Simulation summary

Q: What does PET-OMAD-S (machine-learned potential) give for Nb4Au (Fmmm) ([001] axis strained uniaxially by -1.2%)?
A: The volume is 17.3 Å³/atom.

Q: What does SevenNet-l3i5 (machine-learned potential) give for HfRuGe (Pnma) (under biaxial strain of +0.5% in the (100) plane)?
A: The volume is 16.8 Å³/atom.

Q: What does HSE12 give for Cu4Si (I4/m) ([110] axis strained uniaxially by +1%)?
A: The volume is 12.0 Å³/atom.

Task: estimate the MACE-MPA-0 (machine-learned potential) result for NiPdSi (P4/nmm).
Answer: volume 14.1 Å³/atom

Task: estimate the PET-MAD-S 1.6 (machine-learned potential) result for t-Te (remark: doubtful: it relaxed to a cell whose proportions differ from the given one's by over 8%).
Answer: volume 36.6 Å³/atom
In the lab, it shows a volume of 33.77 Å³/atom (diffraction).

Q: What does r²SCAN give for ordered Ba0.5Sr0.5PO3 (Cm)?
A: The volume is 15.6 Å³/atom.

Task: estimate the MACE-MPA-0 (machine-learned potential) result for TiCo5 (Cm).
Answer: volume 11.6 Å³/atom

Q: What does PBEsol give for Pd3AuIn5Sn3 (Cm)?
A: The volume is 22.2 Å³/atom.